Calculated properties

According to hybrid DFT (HSE06), orthorhombic Y$_2$ScInN$_4$ (yttrium scandium indium nitride) (Pmmm) has a calculated minimum direct band gap of 1.748 eV.

At the PBE0 level, cubic Ba$_2$MnTeO$_6$ (Fm$\bar{3}$m) (remark: not the ground state) shows a mean atomic volume of 14 Å3/atom. When it is measured, the volume is 13.84 Å³/atom (100 K, diffraction).

According to B3PW91, cubic AlNbO$_4$ (aluminum niobium oxide) (F$\bar{4}$3m) (lattice parameters set to AlVO$_4$ values) has a calculated band gap E$_g$ of 7.3 eV.

According to DFT (LDA), TaNb6VSe4 (I4mm) has a calculated band gap E$_g$ of 0.0 eV.

At the DFT (r2SCAN) level, monoclinic YSeO$_3$F (P2$_1$/m) (uniaxially strained by -0.75% along [100]) shows a unit-cell edge length a of 4.355 Å, a b-axis lattice constant of 7.015 Å, a unit cell dimension c of 6.575 Å, a calculated density of 3.898 g/cm3, a mean distance to the closest neighbouring atom of 1.853 Å and a shortest Y–X distance (X in the first shell) of 2.171 Å.

According to PET-MAD-S 1.6 (machine-learned potential), rhombohedral In$_3$BP$_4$ (R3m) has a bulk modulus K of 76 GPa.

At the hybrid DFT (HSE06) level, tetragonal Ti-W-In compound Ti$_3$WIn$_2$ (P4/mmm) (remark: doubtful: it includes the strain energy of another functional's geometry) shows an enthalpy of formation of -0.2 eV atom⁻¹.

According to rSCAN, tetragonal BaSr$_3$S$_4$ (barium strontium sulfide) (P4/mmm) has a calculated minimum direct band gap of 2.706 eV.

At the r2SCAN+D3(BJ) level, HgAlSI (P3m1) shows a mean atomic volume of 29 Å3/atom.

At the hybrid DFT (HSE06) level, orthorhombic Ba-Sr-Mg-Ca compound Ba$_6$Sr$_2$MgCa$_3$ (Imm2) (uniaxially strained by +1.5% along [100]) shows an E(ε) − E(0) of 0.499 meV atom⁻¹ and a uniaxial stress (tension positive) of 0.190 GPa.

According to DFT-PBEsol, tetragonal Y-Ru-Ir-Ga compound YRuIrGa$_2$ (I$\bar{4}$m2) has a bulk modulus K of 140 GPa.

According to DFT-PBEsol, ScAgAl (P-6m2) has a bulk modulus K of 92 GPa.

At the hybrid DFT (HSE06) level, CdCN2 (R-3m) (+1.2% shear strain between [11-20] and [1-100]) shows a calculated minimum direct band gap of 3.662 eV, an E(ε) − E(0) of 0.176 meV atom⁻¹ and a shearing stress of 0.351 GPa.

According to DFT-PBEsol, cubic Sc-Cd-Ni compound ScCdNi$_4$ (F$\bar{4}$3m) (uniaxially strained by +2% along [001]) (remark: without LO-TO splitting) has a highest-frequency Γ mode without LO–TO splitting of 349 1/cm.

According to r2SCAN+D3(BJ), monoclinic Li$_2$CdSiSeSTe$_2$ (Cm) (remark: doubtful) has a directionally averaged hole effective mass (harmonic mean) of 0.661 m₀.

According to HISS, trigonal Sn$_4$TiS$_4$Se$_6$ (P3m1) (+0.75% (0001) biaxial strain) has a calculated band gap E$_g$ of 1.4 eV.

At the MS-PBEl level, LiGaSe2 (P3m1) shows a calculated band gap E$_g$ of 0.3 eV. As measured, LiGaSe2 (Pna21) has a band gap of 3.57 eV.

According to SevenNet-l3i5 (machine-learned potential), tetragonal ZrNiCuSi$_2$ (zirconium nickel copper silicide) (I$\bar{4}$m2) (remark: without LO-TO splitting) has a highest-frequency Γ mode without LO–TO splitting of 496 1/cm.

According to DFT (LDA), CrB-type TaB (+1.5% strain along the [001] axis, no transverse cell relaxation) has a calculated band gap E$_g$ of 0.0 eV. Experimentally, unstrained TaB (Cmcm) has a band gap of 0 eV (a metal, no gap).

At the DFT (r2SCAN) level, rhombohedral CaYSbS (R3m) shows an enthalpy of formation of -1.8 eV atom⁻¹.

According to DFT (r2SCAN), trigonal SrCuO$_6$I (P312) (uniaxially strained by +1.5% along [1$\bar{1}$00]) has a maximum spin magnetic moment on a single atom of 1.013 Bohr magnetons.

According to hybrid DFT (HSE06), monoclinic NaLiAg$_2$Sr$_2$S$_4$ (Cm) has a calculated band gap E$_g$ of 2.6 eV.

According to DFT (LDA), monoclinic Cs$_2$KInCl$_4$ (cesium potassium indium chloride) (P2/m) (remark: doubtful) has a directionally averaged hole effective mass (harmonic mean) of 1.060 m₀.

According to PET-OMAD-S (machine-learned potential), rhombohedral Cd$_5$SSe$_3$Te (R3m) (at 2 GPa) has a lowest zone-center optical phonon frequency (negative if imaginary) of 17.54 1/cm.

According to HSEsol, Zr6Nb (R-3) has a mean atomic volume of 22 Å3/atom.

According to r2SCAN+D3(BJ)-ATM, 2H-YCuO$_2$ (P6$_3$/mmc) (+1.6% strain along the [0001] axis, no transverse cell relaxation) has a static dielectric constant ε$_0$ of 10.

According to DFT-PBEsol, monoclinic Sn$_6$Se$_2$Te$_3$S (C2) (remark: without LO-TO splitting) has a highest-frequency Γ mode without LO–TO splitting of 142 1/cm.

According to r2SCAN+D3(BJ), monoclinic MnV$_2$S$_6$ (manganese vanadium sulfide) (C2/m) has a D(E) averaged from about 0.2 eV below to about 0.2 eV above E$_F$ of 0.241 states/eV per atom, an electron spin polarization in an energy window around E$_F$ of 84.85 % and a maximum spin magnetic moment on a single atom of 3.091 Bohr magnetons.

According to DFT-PBEsol, tetragonal TiSnO$_4$ (titanium tin oxide) (I4$_1$md) has an ε$_∞$ (isotropic average) of 5.991, a long-wavelength refractive index n$_∞$ averaged over polarisation directions of 2.448 and a refractive index difference n$_e$ − n$_o$ of 0.175.

At the DFT (r2SCAN) level, orthorhombic Cu-In compound Cu$_2$In (Cmcm) shows a calculated band gap E$_g$ of 0.0 eV.

According to DFT-PBEsol, CuSi (Immm) (at 7.5 GPa) (remark: doubtful) has an average electron speed at the Fermi level of 8.210 10⁵ m/s.

At the HSE06+D3(BJ) level, NbSnS2Se2 (P-3m1) (+2.4% biaxial strain in the (0001) plane, other dimensions held) shows a lowest zone-center optical phonon frequency (negative if imaginary) of 34.78 1/cm.